First-principles data

1. SrSi₂ (P-3m1): DFT-PBEsol theoretical density 3.503 g cm⁻³, mean NN distance 2.648 Å, unit cell dimension a 3.958 Å, c-axis lattice parameter 5.024 Å, mean Sr-site bond distance (CN = 6) 3.125 Å; vs experiment: SrSi2 (phase not stated): density = 3.35 g/cm³ (cubic)
2. GaBNAs (P-6m2), -0.5% biaxial strain in the (0001) plane: PBE+D3(BJ) isotropic shear modulus μ (Hill approximation) 42.05 GPa, polycrystalline Young's modulus (Hill) 106.9 GPa, elastic tensor component C11 402.2 GPa, elastic tensor component C12 153.3 GPa, elastic tensor component C13 3.43 GPa, elastic tensor component C33 29.87 GPa
3. TiRuNiAl (P4mm): DFT-PBEsol Debye temperature from elastic wave velocities 509.8 K
4. HfTi2C3 (P-3m1): DFT-PBE mean density of states in a window of roughly ±0.2 eV centred on EF 0.145 states/eV per atom
5. MoCu (P4/mmm), on the lattice of AuCu: r2SCAN+SOC calculated energy gap 0.00 eV
6. hexagonal Na₃Sb: PBE+D3(BJ) effective mass of electrons 0.08 m0
7. Ti₂MoAl₅ (P4/mmm): DFT-PBEsol (remark: doubtful: the average over energy may be far from the value at the Fermi level itself, and can even change the other way) mean density of states in a window of roughly ±0.2 eV centred on EF 0.558 states/eV per atom
8. hexagonal close-packed Mg, at 2 GPa: PET-OMAD-S (machine-learned potential) K0 43 GPa; vs experiment: Mg (hexagonal, P63/mmc) at ambient pressure: bulk modulus = 36.9 GPa (single crystal, 0 K, Reuss value from single-crystal elastic constants)
9. NaCl, at 8 GPa: DFT-PBEsol (remark: doubtful) direction-averaged lattice contribution to the thermal conductivity at 300 K 16.98 W/m·K, isotopically pure lattice thermal conductivity κ_pure at 300 K, averaged over x, y and z 17.38 W/m·K; vs experiment: NaCl (cubic, Fm-3m) at ambient pressure: thermal conductivity = 6.49 W/(m K) (single crystal, 298 K)
10. ordered In₀.₂₅Al₀.₇₅As (P-43m): DFT (LDA) cell volume per atom 23.6 Å3/atom
11. alpha-B (R-3m), -2% biaxial strain in the (0001) plane: PET-OMat-S (machine-learned potential) cell volume per atom 7.0 Å3/atom; vs experiment: unstrained B (R-3m): volume = 7.32 Å³/atom (diffraction)
12. LiBaAs (P-6m2): DFT (LDA) cell volume per atom 25.5 Å3/atom
13. RhAl3 (Pm-3m): PET-OMat-S (machine-learned potential) isotropic shear modulus μ (Hill approximation) 50.79 GPa, polycrystalline Young's modulus (Hill) 135.8 GPa, elastic tensor component C11 208.2 GPa, elastic tensor component C12 103.8 GPa, elastic tensor component C44 49.86 GPa, VRH Poisson's ratio 0.337
14. Nb₃MoN₄ (P-6m2): DFT-PBEsol (remark: without LO-TO splitting) maximum zone-center phonon frequency (no LO-TO splitting) 660 cm-1
15. RhPt (P4/mmm): DFT-r2SCAN cell volume per atom 14.5 Å3/atom
16. L12 TiPd₃: DFT-PBEsol VRH Poisson's ratio 0.292, polycrystalline longitudinal elastic wave velocity vl 5.697 km/s, transverse sound velocity vt of the polycrystalline aggregate 3.086 km/s, Debye temperature from elastic wave velocities 421.0 K
17. B3 BeSe, +0.75% uniaxial strain along [111]: GW (G0W0@PBE) calculated direct band gap 5.735 eV; vs experiment: unstrained BeSe (zincblende, F-43m): smallest direct gap = 5.5 eV (direct gap at zone centre)
18. white tin (Sn): DFT-r2SCAN lowest Γ-point phonon frequency excluding acoustic modes (imaginary reported as negative) 48.49 cm-1
19. CuAu-ordered InGaP2 (P-4m2), +2% biaxial strain in the (001) plane, other dimensions held: HSE06@PBE calculated direct band gap 1.490 eV; vs experiment: unstrained InGaP2 (alloy, F-43m): band gap = 1.9 eV (295 K)
20. CdTe, +3% biaxial strain in the (001) plane: PET-OMAD-S (machine-learned potential) (remark: without LO-TO splitting) maximum zone-center phonon frequency (no LO-TO splitting) 140 cm-1; vs experiment: unstrained CdTe (F-43m): highest zone-centre phonon = 141 cm⁻¹ (Raman scattering)
21. Li2ZnGe (F-43m): BLYP E_f -0.34 eV atom⁻¹
22. B1 SrTe, +3.6% biaxial strain in the (111) plane, other dimensions held: DFT-PBEsol mean NN distance 3.383 Å, minimum distance from Sr to its nearest neighbors 3.383 Å, longest Sr bond length in the first coordination shell 3.383 Å
23. Ta₂RuCu (I4/mmm): DFT (LDA) E_f -0.06 eV atom⁻¹
24. HfNiSn half-Heusler, at 4 GPa: PET-OMAD-S (machine-learned potential) direction-averaged lattice contribution to the thermal conductivity at 300 K 16.96 W/m·K, isotopically pure lattice thermal conductivity κ_pure at 300 K, averaged over x, y and z 17.36 W/m·K; vs experiment: HfNiSn (F-43m) at ambient pressure: thermal conductivity = 12 W/(m K) (300 K)
25. Li₂RhAl (F-43m): DFT-PBEsol elastic tensor component C44 60.67 GPa, VRH Poisson's ratio 0.301, polycrystalline longitudinal elastic wave velocity vl 5.563 km/s, transverse sound velocity vt of the polycrystalline aggregate 2.967 km/s, Debye temperature from elastic wave velocities 418.7 K
26. MoCoAgCu (F-43m): DFT-PBEsol (remark: without LO-TO splitting) maximum zone-center phonon frequency (no LO-TO splitting) 222 cm-1
27. H-phase Ti₂CS, +1% biaxial strain in the (0001) plane: PW91 mean density of states in a window of roughly ±0.2 eV centred on EF 0.283 states/eV per atom, elastic strain energy 2.842 meV atom⁻¹, half-trace of the in-plane stress tensor (compression negative) 3.587 GPa
28. hexagonal Li₃P (P6₃/mmc), -2% biaxial strain in the (0001) plane: PET-OMat-S (machine-learned potential) elastic strain energy 4.606 meV atom⁻¹, half-trace of the in-plane stress tensor (compression negative) -2.630 GPa
29. BeZnS₂ (P3m1), -1% uniaxial strain along [0001]: PBE0@PBE calculated energy gap 5.00 eV
30. MgGeN₂ (R-3m), +1.5% biaxial strain in the (0001) plane: DFT-PBEsol unit cell dimension a 3.010 Å, c-axis lattice parameter 14.87 Å, theoretical density 5.335 g cm⁻³, mean NN distance 2.098 Å, minimum distance from Ge to its nearest neighbors 2.059 Å, longest Ge bond length in the first coordination shell 2.059 Å; vs experiment: unstrained MgGeN2 (Pna21): density = 4.41 g/cm³ (X-ray density, X-ray powder diffraction)
31. Fe₂ZrSi₂ (I4/mmm): DFT (LDA) calculated energy gap 0.00 eV
32. AlBNSb (R3m): PET-OMAD-S (machine-learned potential) cell volume per atom 14.4 Å3/atom